Calculated properties

MACE-MPA-0 (machine-learned potential) run on cubic SnCa₃O (Pm3̄m), on the lattice of Sr3SnO finished: bulk modulus B0 = 24 GPa
GGA-PBE run on cubic Ge₃N₄ (I4̄3d) (remark: without LO-TO splitting) finished: highest optical phonon frequency at Γ = 808 cm^-1; vs measured: Ge3N4 (Fd-3m): highest zone-centre phonon 854 cm⁻¹ (polycrystal, Raman)